Simulation summary

Compound & Space group & System & Method & Remark & Result & experiment \\
\hline
PtBr2I2 & P-1 & - & rVV10 & - & lattice parameter a 6.888 Å; b-axis length 7.094 Å; lattice constant c 7.117 Å & - \\
ordered Rb2S0.5Se0.5 & P4/mmm & substitutional Cl impurity at the S site, doped with 25% chlorine & r2SCAN meta-GGA & - & lattice parameter a 5.649 Å; lattice constant c 7.972 Å; mean distance between the dopant and its 8 nearest neighbours 3.571 Å; lattice volume change on a per-atom basis 2.861 % & - \\
WRh4Pt4 & I4/mmm & - & r2SCAN meta-GGA & - & lattice parameter a 8.203 Å; lattice constant c 3.906 Å; theoretical density 17.38 g cm⁻³; ⟨dNN⟩ 2.703 Å; minimum interatomic distance 2.686 Å & - \\
SrCa2MgAu4 & R-3m & substitutional Cu impurity at the Mg site, substituted fraction x = 1/4 & r2SCAN meta-GGA & - & lattice parameter a 5.000 Å; lattice constant c 26.34 Å; mean distance between the dopant and its 8 nearest neighbours 3.027 Å; lattice volume change on a per-atom basis 0.135 % & - \\
Co5Pd4Ni3 & Cm & - & DFT (PBEsol) & - & lattice parameter a 13.27 Å; b-axis length 2.598 Å; lattice constant c 9.494 Å & - \\
FeCo7Ni2 & P-1 & substitutional Mn impurity at the Co site (next to 9 Co, 1 Fe and 2 Ni), substituted fraction x = 1/21 & r2SCAN meta-GGA & - & lattice parameter a 4.308 Å; b-axis length 4.328 Å; lattice constant c 6.557 Å; mean distance between the dopant and its 12 nearest neighbours 2.538 Å; lattice volume change on a per-atom basis 1.014 % & - \\
RhPt2Zn & Cmmm & substitutional Fe impurity at the Rh site, substituted fraction x = 1/8 & r2SCAN meta-GGA & - & lattice parameter a 5.528 Å; b-axis length 7.537 Å; lattice constant c 2.752 Å; mean distance between the dopant and its 12 nearest neighbours 2.718 Å; lattice volume change on a per-atom basis -0.136 % & - \\
Ca5Bi3O & Fmmm & substitutional W impurity at the Bi site (9-fold site), substituted fraction x = 1/12 & DFT (PBEsol) & - & lattice parameter a 11.57 Å; b-axis length 11.67 Å; lattice constant c 14.60 Å; mean distance between the dopant and its 9 nearest neighbours 3.185 Å; lattice volume change on a per-atom basis -1.082 % & - \\
Ag6GeSO8 & I41/amd & Pb substituting for Ag (4-fold site), 1 in 12 & r2SCAN meta-GGA & - & lattice parameter a 7.007 Å; lattice constant c 18.59 Å; mean distance between the dopant and its 4 nearest neighbours 2.461 Å; lattice volume change on a per-atom basis 2.361 % & - \\
Ca3AuSn3Ge2 & P31m & - & r2SCAN meta-GGA & - & lattice parameter a 7.590 Å; lattice constant c 4.440 Å & - \\
InAlS3 & C2/m & - & r2SCAN+D3(BJ) & - & lattice parameter a 12.75 Å; b-axis length 3.685 Å; lattice constant c 9.877 Å & - \\
rock-salt ErS & - & - & DFT (PBEsol) & not the ground state & lattice parameter a 5.465 Å; theoretical density 8.109 g cm⁻³; ⟨dNN⟩ 2.733 Å; minimum interatomic distance 2.733 Å & a = 5.424 Å, density 8.38 g/cm³ \\